BiSbS3, free-standing 2D crystal | DFT-PBE | conduction band minimum below the vacuum level 5.18 eV
Mn4Ir7P6 (I4/mmm, #139) | DFT-PBE | theoretical k-mesh bandgap (can be wider than the actual bandgap, values under 0.1 eV given as 0) 0.00 eV
ordered AgTa0.5Nb0.5O3 (Cm, #8) | MACE-MPA-0 (machine-learned potential) (remark: doubtful; without LO-TO splitting) | highest-frequency Γ mode without LO–TO splitting 826 cm^-1
Ba10As5ClBr4 (R-3m) | DFT-PBEsol | cell volume per atom 36.9 Å3/atom
Mg2ScAsO2 (I4/mmm, #139), at 4 GPa | PW91 | theoretical band gap 0.00 eV
PtCoCuAl (P4mm, #99), keeping the TiCoCuAl lattice | DFT-PBEsol | magnetic moment 0.29 μ_B/atom
CdZnSSe (P3m1), +1.2% uniaxial strain along [0001] | DFT-PBEsol | strain averaged over the two transverse directions -0.378 %
ZrMnC (I-4m2, #119) | PET-OMat-S (machine-learned potential) | lowest q = 0 optical phonon frequency ν_opt (minus sign if imaginary) 149.7 cm^-1
Bi2Te3 (bismuth telluride) (R-3m, #166) | DFT (LDA) | theoretical Eg (direct) 0.171 eV [experimental value: smallest direct gap 0.18 eV]
Ni2NH (P-4m2, #115), at 4 GPa | DFT-PBEsol | a-axis length 2.601 Å | cell parameter along the c axis 4.667 Å | density 6.963 g/cc | average nearest-neighbour interatomic distance 1.715 Å | min. Ni–1NN distance 1.680 Å | d_max from Ni to its first coordination shell 1.817 Å
RhCuAl4 (P4/mmm) | TPSS | average DOS within approximately ±0.2 eV of the Fermi level 0.470 states/eV per atom
ordered Ga0.75Al0.25N (P3m1, #156), +1.2% [0001]/[1-100] shear strain | TPSS | theoretical band gap 2.13 eV [experimental value: Ga0.75Al0.25N (alloy): optical gap 4.2 eV (film, nanostructure, 10 K, approximate absorption edge, waveguide layer in GaN quantum dot heterostructure, photoluminescence excitation)]
cubic aluminum nitride (F-43m, #216), ε_biax = +1.6% in the (001) plane | MEAM (force field) | cell volume per atom 10.5 Å3/atom [experimental value: unstrained AlN (P63mc): volume 10.43 Å³/atom (diffraction)]
CrMoO6, free-standing 2D crystal, biaxial strain ε∥ = +1% | rSCAN (remark: doubtful) | IP 9.16 eV
ordered ReS0.5Se1.5 (P3m1, #156), keeping the W2SSe3 lattice | DFT (r2SCAN) | average DOS within approximately ±0.2 eV of the Fermi level 0.826 states/eV per atom
rock-salt ScN (Fm-3m), +2.25% shear strain between [001] and [110] | DFT-PBEsol | lowest q = 0 optical phonon frequency ν_opt (minus sign if imaginary) 298.4 cm^-1
MnFeCo3Ni3 (R-3m, #166), ε_biax = -0.75% in the (0001) plane | DFT-PBEsol | average DOS within approximately ±0.2 eV of the Fermi level 1.167 states/eV per atom | spin polarization around the Fermi energy -9.83 % | largest single-site spin moment (m_max) 2.692 Bohr magnetons | strain energy per atom 2.169 meV atom⁻¹ | mean biaxial stress (tension positive) -3.869 GPa
Ti3Nb2C2N3 (Imm2) | DFT (LDA) | average DOS within approximately ±0.2 eV of the Fermi level 0.412 states/eV per atom
rock-salt lead telluride | B3PW91 | theoretical Eg (direct) 1.603 eV [experimental value: smallest direct gap 0.32 eV (rocksalt, 300 K, direct)]
TiW2B6 (R-3m, #166) | SevenNet-l3i5 (machine-learned potential) | second-order elastic constant C11 425.1 GPa | second-order elastic constant C12 230.2 GPa | second-order elastic constant C13 181.4 GPa | second-order elastic constant C33 296.0 GPa | second-order elastic constant C44 -63.21 GPa
SrNiSnH (P4/nmm), +2.4% biaxial strain in the (100) plane, other dimensions held | PET-OMat-S (machine-learned potential) | strain energy per atom 5.578 meV atom⁻¹ | mean biaxial stress (tension positive) 1.880 GPa
Cr4O5 (Cmcm) | DFT-PBE | magnetic moment 1.48 μ_B/atom
BaMnSb2 (I4/mmm, #139), [110] axis strained by +1.5%, remaining dimensions unchanged | DFT (r2SCAN) | largest single-site spin moment (m_max) 4.169 Bohr magnetons | strain energy per atom 1.517 meV atom⁻¹ | uniaxial stress σ (positive in tension) 1.101 GPa [experimental value: BaMnSb2 (I4/mmm): ordered moment 3.95 μB (for Mn, at 4 K, by neutron diffraction, on a single crystal)]
6H-zinc selenide (P63mc, #186), P63mc starting geometry | SevenNet-0+D3(BJ) (machine-learned potential) | compression modulus 65 GPa [experimental value: ZnSe (F-43m): bulk modulus 62.4 GPa]